Calculated properties

zinc-blende gallium mononitride
functional: r2SCAN+D4
total (electronic + ionic) dielectric constant: 9.8
lab value: static permittivity = 9.3 (zincblende)

Sc2GaAl3N6 (P3m1)
functional: DFT-LDA
total (electronic + ionic) dielectric constant: 31.0

defect chalcopyrite mercury gallium sulfide (I-4), uniaxial [001] strain of +2%
functional: DFT (PBEsol)
total (electronic + ionic) dielectric constant: 11.5

strontium hydride fluoride (F-43m)
functional: DFT-LDA
total (electronic + ionic) dielectric constant: 7.7

wurtz-stannite Li2CdSnS4
functional: r2SCAN meta-GGA
total (electronic + ionic) dielectric constant: 7.5

half-Heusler ZrCoSb
functional: DFT (PBEsol)
total (electronic + ionic) dielectric constant: 27.1

lanthanum oxytelluride (I4/mmm)
functional: DFT (PBE)
remark: doubtful
total (electronic + ionic) dielectric constant: 23.3

LiAlO2 (P41212), +1.6% biaxial strain in the (001) plane
functional: DFT (PBEsol)
total (electronic + ionic) dielectric constant: 6.2

rutile hafnium(IV) oxide (P4_2/mnm), +0.8% biaxial strain parallel to (001)
functional: DFT (PBEsol)
total (electronic + ionic) dielectric constant: 26.9
lab value: unstrained HfO2 (phase not stated): static permittivity = 25 (298 K)

AlN (F-43m)
functional: r2SCAN meta-GGA
total (electronic + ionic) dielectric constant: 8.0
lab value: AlN (F-43m): static permittivity = 8.07 (film, from the ellipsometric dielectric function)

ordered CuGa0.5Al0.5O2 (P-3m1), uniaxial [11-20] strain of +0.5%
functional: DFT (PBEsol)
total (electronic + ionic) dielectric constant: 10.0

otavite (cadmium(II) carbonate) (R-3c), -2.4% biaxial strain parallel to (10-10)
functional: DFT (PBE)
total (electronic + ionic) dielectric constant: 10.5

wurtzite AlAs (P63mc)
functional: DFT (PBEsol)
total (electronic + ionic) dielectric constant: 11.6
lab value: AlAs (zincblende, F-43m): static permittivity = 10.1 (298 K)

Li2SrGeS4 (I-42m)
functional: DFT-LDA
total (electronic + ionic) dielectric constant: 9.5

zinc-blende aluminum monophosphide (F-43m)
functional: r2SCAN meta-GGA
total (electronic + ionic) dielectric constant: 9.5
lab value: static permittivity = 9.8 (compilation)

rock-salt silver monochloride
functional: PBE+D3(BJ)
total (electronic + ionic) dielectric constant: 11.7
lab value: static permittivity = 11.2 (298 K)